ordered LiMg0.5Zn0.5Sb (P-4m2); BEEF-vdW; hole mass (harmonic mean over directions): 0.161 m_e
SrCa2O3 (P-3m1), at p = 4 GPa; PET-OMat-S (machine-learned potential); mean lattice thermal conductivity at 300 K: 9.562 W/(m K); lattice thermal conductivity across the c axis at 300 K: 10.00 W/(m K); lattice thermal conductivity along the c axis at 300 K: 8.682 W/(m K); mean lattice thermal conductivity at 300 K with a single isotope of each element: 9.661 W/(m K)
BeSn2ZnTe4 (C2/m); HSE; density of states within about 0.2 eV of the Fermi level: 0.146 states/eV per atom
AlCoCuNi (Pmmm); PBEsol+SOC; density of states within about 0.2 eV of the Fermi level: 0.757 states/eV per atom; largest spin moment on one atom: 0.703 μB; largest orbital moment on one atom, in size: 0.054 μB
AlAsO4 (Cmcm), cell parameters taken from AlPO4; GW (G0W0@HSE06); theoretical band gap: 6.97 eV
MgPtPd2 (P4/mmm); SCAN (remark: doubtful: it includes the strain energy of another functional's geometry); formation energy: -0.57 eV/atom
TiMnPt2 (I4/mmm); r²SCAN; magnetic moment: 0.98 μB/atom
TaAlAg4 (F-43m); HISS (remark: without LO-TO splitting); highest zone-center phonon: 309 cm-1
NaCaBN2 (I-4m2); GGA-PBEsol; shear modulus (Hill average): 9.80 GPa; Young's modulus (Hill average): 27.81 GPa; elastic constant C11: 82.10 GPa; elastic constant C12: 55.61 GPa; elastic constant C13: 43.58 GPa
ferroelectric LiNbO3 (R3c), at p = 12 GPa; revPBE0; volume: 9.8 Å³/atom [experiment: LiNbO3 (R3c) at ambient pressure: volume = 10.63 Å³/atom (293 K, diffraction)]
Hf2WAu (P4/mmm); vdW-DF3-opt2; volume: 18.6 Å³/atom
ordered InTe0.5S2.5 (P1); GGA-PBEsol (remark: doubtful); electron effective mass: 0.89 m_e